Calculated properties

At the rVV10 level, SnPbGe$_2$Se$_4$ in Pm (+2.25% biaxial strain in the (001) plane) shows a first-shell Se bond distance (max.) of 3.508 Å and a strain perpendicular to the (001) plane of -1.253 %.
At the MACE-MPA-0 (machine-learned potential) level, monoclinic GeBiSbTe₄ in C2/m, No. 12 (-2.4% (001) biaxial strain, out-of-plane dimension fixed) shows a strain energy of 10.88 meV atom⁻¹ and a mean in-plane normal stress in the tension-positive convention of -2.474 GPa.
According to r²SCAN+rVV10, bismuth telluride bromide (BiTeBr) in P6$_3$mc (remark: doubtful: it includes the strain energy of another functional's geometry) has an enthalpy of formation of -0.65 eV atom⁻¹. Measurements on BiTeBr (P3m1) find a formation enthalpy of -127.2 kJ/mol (298 K, from decomposition vapour pressure data).
According to PBE, hafnia (HfO$_2$) in Pca2$_1$ (+2% biaxial strain in the (001) plane) has a V/N of 11.6 Å³/atom. When unstrained HfO2 (P21/c) is measured, the volume is 11.53 Å³/atom (diffraction).
According to r²SCAN, Mg$_2$Cu in P6$_2$22 (+1% uniaxial strain along [1-100]) has a V/N of 17.8 Å³/atom. Experiment gives unstrained Mg2Cu (Fddd) a volume of 18.22 Å³/atom (diffraction).
According to PBEsol, Ta$_2$TiVC$_4$ in C2/m (-2% uniaxial strain along [010]) has an a-axis length of 10.18 Å, a b of 3.013 Å, a c of 5.345 Å, a density of 10.48 g cm⁻³, a mean nearest-neighbour distance of 2.137 Å and a shortest V–X distance (X in the first shell) of 2.111 Å.
At the optB88-vdW level, AlInAu2Sb4 in P222 shows a DOS near E$_F$ (about ±0.2 eV) of 0.555 states/eV per atom.
According to PBE, Sr$_2$BiNbO$_6$ in P4/mmm has a V/N of 15.6 Å³/atom.